* tetragonal Cs2MgI4 (I4/mmm): HSEsol theoretical energy gap 3.63 eV
* orthorhombic LuSBr (Pmmn): GW (G0W0 from r2SCAN) theoretical energy gap 4.61 eV
* V(OH)2 (P-3m1): r2SCAN+rVV10 highest magnetic moment on any atom 2.21 Bohr magnetons, spontaneous magnetization 0.00 T, energy advantage of parallel spin alignment over the best alternative arrangement -77 meV per magnetic atom
* orthorhombic NiThTe3 (Cmcm): DFT (r2SCAN) E_form -0.89 eV per atom
* rhombohedral Pt3Be2Te2 (R-3m): rev-vdW-DF2 theoretical energy gap 0.00 eV
* monoclinic AlRuO4 (P21/c): r2SCAN+rVV10 net magnetization 0.00 μ_B/atom
* Zn2NCl (R-3m): hybrid DFT (HSE06) theoretical energy gap 1.65 eV [experimental value: Zn2NCl (Pna21): band gap 3.21 eV]
* tetragonal Zn2AuGaTe4 (P-42c): r2SCAN+rVV10 average volume per atom 28.9 Å³ per atom
* orthorhombic PbCdSe2 (Pnma): r2SCAN+rVV10 E_form -0.64 eV per atom
* monoclinic CrWSi4N8 (Pm): DFT (r2SCAN) average volume per atom 10.3 Å³ per atom
* CoSbF8 (P-1): r2SCAN+U net magnetization 0.00 μ_B/atom
* Li2CuP (P63/mmc): DFT (PBE) E_form -0.58 eV per atom
* orthorhombic silver antimony sulfide (Fdd2): r2SCAN+rVV10 mass per unit volume 5.65 g/cm³, formation energy ΔEcp relative to the most competing phases 24 meV atom⁻¹, cohesive energy 3.27 eV per atom [experimental value: AgSbS2 (miargyrite, C2/c): density 5.25 g/cm³]
* monoclinic cobaltic oxide (C2/m): r2SCAN+U+rVV10 E_form -0.92 eV per atom
* CsMnTiBr6 (P3m1): r2SCAN+U+rVV10 mass per unit volume 3.81 g/cm³, formation energy ΔEcp relative to the most competing phases 42 meV atom⁻¹
* monoclinic Sc3CNF2 (P21/m): r2SCAN+rVV10 mass per unit volume 3.78 g/cm³, formation energy ΔEcp relative to the most competing phases 30 meV atom⁻¹, cohesive energy 6.41 eV per atom
* hexagonal HfMn6Ge6 (P6/mmm): DFT (r2SCAN) highest magnetic moment on any atom 2.42 Bohr magnetons, spontaneous magnetization 0.00 T, spin polarization ratio at the Fermi energy (absolute value) 0.0 %, energy advantage of parallel spin alignment over the best alternative arrangement -15 meV per magnetic atom
* trigonal MnRuBr6 (P-31m): r2SCAN+U net magnetization 0.38 μ_B/atom
* tetragonal KU2O6 (P4bm): r2SCAN+U mass per unit volume 6.67 g/cm³, formation energy ΔEcp relative to the most competing phases 33 meV atom⁻¹
* orthorhombic K2CuInP2 (Ibam): r2SCAN+rVV10 mass per unit volume 3.80 g/cm³, formation energy ΔEcp relative to the most competing phases 74 meV atom⁻¹, cohesive energy 3.01 eV per atom
* trigonal Lu5Os3Ir8B2 (P3m1): DFT (r2SCAN) (remark: the magnetic order is undecided) highest magnetic moment on any atom 0.21 Bohr magnetons, spontaneous magnetization 0.00 T, spin polarization ratio at the Fermi energy (absolute value) 0.0 %, energy advantage of parallel spin alignment over the best alternative arrangement 0.0 meV per magnetic atom
* tetragonal RbTlTe2 (I-4): r2SCAN+rVV10 net magnetization 0.00 μ_B/atom
* rhombohedral potassium hexachlorohafnate (R-3): G0W0 with the Bethe-Salpeter equation (from r2SCAN) theoretical optical gap E_opt from G_0W_0 plus the Bethe-Salpeter equation 5.33 eV, lowest G₀W₀-BSE excitation energy at Q = 0 5.33 eV, theoretical electron–hole binding energy counted in the optical gap E_opt 2.08 eV
* monoclinic Li2Pb2S3 (C2/c): r2SCAN+rVV10 mass per unit volume 5.33 g/cm³, formation energy ΔEcp relative to the most competing phases 113 meV atom⁻¹, cohesive energy 3.59 eV per atom